Computed values

Ba2CdSeO6 in Fm-3m by r²SCANh => calculated min. direct gap 1.482 eV
table salt (NaCl) in R3m, biaxially strained by +1.5% in the (11-20) plane by DFT-r2SCAN => calculated min. direct gap 5.542 eV; vs experimental value: unstrained NaCl (Fm-3m): band gap = 9.0 eV (approximate value)
C4H4O2 in P21, +3% biaxial strain in the (001) plane by HSE06+D3 => calculated min. direct gap 5.045 eV, E_strain 0.321 meV per atom, average in-plane normal stress (+ tensile, − compressive) 0.417 GPa
cotunnite HfO2 in Pnma by DFT-r2SCAN => calculated min. direct gap 3.943 eV; vs experimental value: HfO2 (monoclinic, P21/c): smallest direct gap = 5.61 eV (powder, 300 K, diffuse reflectance)